Calculated properties

olivine-type CaMgGeO4 was studied in DFT-HSE06, where its calculated band gap equals 5.5 eV. AgZn2GaSe4 (I-42m, tetragonal) was studied in QSGW, where its calculated band gap equals 2.5 eV. Li3Sr3Cd (Imm2, orthorhombic) was studied in DFT-r2SCAN, where its calculated band gap equals 0.0 eV. Sr2Ti3O8 (C2/m) was studied in G0W0 with spin-orbit coupling, where its calculated band gap equals 5.0 eV. YTa3O9 (P21/m, monoclinic) was studied in G0W0 with spin-orbit coupling, where its calculated band gap equals 4.3 eV. CsLuZnTe3 (Cmcm, orthorhombic) was studied in r²SCAN+rVV10, where its calculated band gap equals 1.7 eV. Within DFT-HSE06, CuAuIn2Te2Se2 (C2) is found to have a calculated band gap of 0.3 eV. CaO2 (I4/mmm) was studied in DFT-HSE06, where its calculated band gap equals 5.0 eV. LiRa3Ti5Ta3O21 (Cmc21) was studied in DFT-HSE06, where its calculated band gap equals 3.8 eV. LiNb2O5 (P-1, triclinic) was studied in r²SCANh, where its calculated band gap equals 0.9 eV. Hf4O (Cmce, orthorhombic) was studied in DFT-r2SCAN, where its calculated band gap equals 0.0 eV. Within DFT-HSE06, Ba3InSe4Cl (I4/mcm, tetragonal) is found to have a calculated band gap of 3.3 eV. Within an optimally tuned hybrid with spin-orbit coupling, BiCdO2Cl (P21/m, monoclinic) is found to have a calculated band gap of 4.5 eV. Within DFT-HSE06, Rb2S2 (P-62m, hexagonal) is found to have a calculated band gap of 2.7 eV. Experimentally, BeS (F-43m) has a band gap of 5.5 eV. B3 BeS was studied in DFT-HSE06, where its calculated band gap equals 4.1 eV. Within DFT-HSE06, Li3GaSiO5 (Pna21, orthorhombic) is found to have a calculated band gap of 5.7 eV. Fe3NiP2 (P-62m) was studied in DFT-r2SCAN, where its calculated band gap equals 0.0 eV. Within r²SCAN+U, K2MnO4 (Pnma) is found to have a calculated band gap of 0.3 eV. Within DFT-HSE06, Ca2AsI (R-3m, rhombohedral) is found to have a calculated band gap of 2.2 eV. Within G0W0 with spin-orbit coupling, SrO2 (Immm, orthorhombic) is found to have a calculated band gap of 5.6 eV. Na4Ge2Te5 (P-1, triclinic) was studied in DFT-r2SCAN, where its calculated band gap equals 1.3 eV. Within DD-r²SCANH with spin-orbit coupling, TlLaSe2 (R-3m) is found to have a calculated band gap of 2.6 eV. Within DFT-HSE06, SrCdZn2O4 (I-42m, tetragonal) is found to have a calculated band gap of 2.5 eV. LaNb7O19 (P321, trigonal) was studied in DFT-HSE06, where its calculated band gap equals 3.6 eV. In experiments on Ca3WO6 (P21/c), the band gap is 3.6 eV (powder, diffuse reflectance). double perovskite Ca3WO6 was studied in DFT-HSE06, where its calculated band gap equals 4.7 eV. Experiment gives Mg0.25Zn0.75Te (alloy, F-43m) a band gap of 2.4 eV (UV-vis-NIR transmittance). ordered Mg0.25Zn0.75Te (P-43m, cubic) was studied in DD-r²SCANH with spin-orbit coupling, where its calculated band gap equals 2.4 eV. Experimentally, CdSnP2 (I-42d) has a band gap of 1.16 eV (chalcopyrite). chalcopyrite CdSnP2 (I-42d, tetragonal) was studied in DFT-HSE06, where its calculated band gap equals 1.2 eV. Within DFT-r2SCAN, Hf3ZrN (C2/m, monoclinic) is found to have a calculated band gap of 0.0 eV. Cs3MnBr5 (I4/mcm, tetragonal) was studied in DFT-HSE06, where its calculated band gap equals 5.0 eV. Within DFT-HSE06, MgGa2PbAs4 (I-42m, tetragonal) is found to have a calculated band gap of 0.7 eV. CsNa2BN2 (I4/mmm, tetragonal) was studied in DFT-HSE06, where its calculated band gap equals 3.6 eV. Within DFT-HSE06, monoclinic ScOF (P21/c, monoclinic) is found to have a calculated band gap of 6.5 eV.